Calculations on W4C3 (R3m) with DFT-PBEsol (remark: without LO-TO splitting) yield a highest zone-center phonon of 726 cm-1. With PET-MAD-S 1.6 (machine-learned potential), we obtain for ScAg2In4 (P4/mmm) (remark: without LO-TO splitting) a highest zone-center phonon of 200 cm-1. With hybrid DFT (HSE06), we obtain for TaAl2 (Cmmm) (remark: without LO-TO splitting) a highest zone-center phonon of 381 cm-1. With rVV10, we obtain for tetragonal SnS2 (I4/mmm) (remark: without LO-TO splitting) a highest zone-center phonon of 213 cm-1. Experiment gives SnS2 (P-3m1) a highest zone-centre phonon of 339 cm⁻¹ (single crystal, room-temperature far-infrared reflectivity). With DFT (r2SCAN), we obtain for MgPtAs (F-43m) (remark: without LO-TO splitting) a highest zone-center phonon of 264 cm-1. With DFT (r2SCAN), we obtain for hexagonal Ni5Pd (P-6m2) (remark: doubtful: the result may have an error that comes from the set-up or the analysis; without LO-TO splitting) a highest zone-center phonon of 268 cm-1. Calculations on monoclinic NiPtTe4 (C2/m) with r2SCAN+D3(BJ) (remark: without LO-TO splitting) yield a highest zone-center phonon of 224 cm-1. With DFT-PBEsol, we obtain for TiNb2CN2 (I4/mmm) (remark: without LO-TO splitting) a highest zone-center phonon of 725 cm-1. With DFT (r2SCAN), we obtain for cubic Cu3Ni (Pm-3m) (remark: without LO-TO splitting) a highest zone-center phonon of 270 cm-1. Calculations on hexagonal AlHfTi6 (P-6m2) with PET-OMat-S (machine-learned potential) (remark: without LO-TO splitting) yield a highest zone-center phonon of 251 cm-1. Calculations on hexagonal Co2Ru3Mo (P-6m2) with HISS (remark: doubtful; without LO-TO splitting) yield a highest zone-center phonon of 296 cm-1. With DFT (r2SCAN), we obtain for CdGaSbTe (R3m) (+2.25% biaxial strain in the (0001) plane) (remark: without LO-TO splitting) a highest zone-center phonon of 191 cm-1. With DFT-PBEsol, we obtain for orthorhombic MoTi3N2 (Imma) (remark: without LO-TO splitting) a highest zone-center phonon of 681 cm-1. With DFT (r2SCAN), we obtain for tetragonal AgAcOSe (P4/nmm) (+1.5% biaxial (110) strain at constant perpendicular cell length) (remark: without LO-TO splitting) a highest zone-center phonon of 418 cm-1. Calculations on tetragonal PtRh2Sc (P4/mmm) with hybrid DFT (HSE06) (remark: without LO-TO splitting) yield a highest zone-center phonon of 243 cm-1. With DFT (r2SCAN), we obtain for monoclinic ordered Ag2Si0.5Ge0.5Se3 (Cm) (constrained to the Ag4SiGeS6 lattice) (remark: without LO-TO splitting) a highest zone-center phonon of 505 cm-1. Calculations on orthorhombic ZrHfN (Pmn21) with DFT-PBEsol (remark: without LO-TO splitting) yield a highest zone-center phonon of 563 cm-1. Calculations on orthorhombic Y4AsBiSb2 (Cmmm) with DFT-PBEsol (remark: without LO-TO splitting) yield a highest zone-center phonon of 188 cm-1. Calculations on rhombohedral CSbO3 (R-3m) with HSE06+D3 (remark: without LO-TO splitting) yield a highest zone-center phonon of 1560 cm-1. Calculations on CaBiS2Br (C2/m) with PET-MAD-S 1.6+D3(BJ) (machine-learned potential) (remark: without LO-TO splitting) yield a highest zone-center phonon of 296 cm-1. With MACE-MPA-0 (machine-learned potential), we obtain for rhombohedral ordered Mg0.5Zn0.5PbTe2 (R3m) (remark: without LO-TO splitting) a highest zone-center phonon of 238 cm-1. Calculations on monoclinic GaIn2P2Sb (Cm) with PET-OMat-S (machine-learned potential) (remark: without LO-TO splitting) yield a highest zone-center phonon of 327 cm-1. Calculations on tetragonal Al2Ni3Si (P4/mmm) with DFT (r2SCAN) (remark: without LO-TO splitting) yield a highest zone-center phonon of 363 cm-1. With DFT (LDA), we obtain for rhombohedral ordered Mg0.5Zn0.5S (R-3m) (remark: without LO-TO splitting) a highest zone-center phonon of 470 cm-1. With DFT (r2SCAN), we obtain for monoclinic CdCu2GeSTe3 (Cm) (remark: without LO-TO splitting) a highest zone-center phonon of 310 cm-1. With DFT (r2SCAN), we obtain for rhombohedral TlCs3F4 (R3m) (biaxially strained by -2% in the (0001) plane) (remark: without LO-TO splitting) a highest zone-center phonon of 214 cm-1. With DFT (LDA), we obtain for tetragonal ZnAuPd (I4mm) (remark: without LO-TO splitting) a highest zone-center phonon of 215 cm-1. Calculations on monoclinic Li2TeIBr5 (Cm) (+2% [100] uniaxial strain, lateral dimensions fixed) with PET-OMat-S+D3(BJ) (machine-learned potential) (remark: without LO-TO splitting) yield a highest zone-center phonon of 271 cm-1. Calculations on rhombohedral Hf2CSe (R-3m) with PET-MAD-S 1.6 (machine-learned potential) (remark: without LO-TO splitting) yield a highest zone-center phonon of 578 cm-1. With SevenNet-0 (machine-learned potential), we obtain for cubic perovskite CsMgCl3 (Pm-3m) (remark: without LO-TO splitting) a highest zone-center phonon of 193 cm-1. With DFT-PBEsol, we obtain for wurtzite Si0.5Ge0.5 (P63mc) (under 4 GPa) (remark: without LO-TO splitting) a highest zone-center phonon of 423 cm-1. Experimentally, Si0.5Ge0.5 (diamond-type random alloy, Fd-3m) has a highest zone-centre phonon of 490 cm⁻¹ (film, 300 K, Raman scattering). With DFT (r2SCAN), we obtain for rhombohedral Ge2Sn7C (R3m) (remark: without LO-TO splitting) a highest zone-center phonon of 529 cm-1.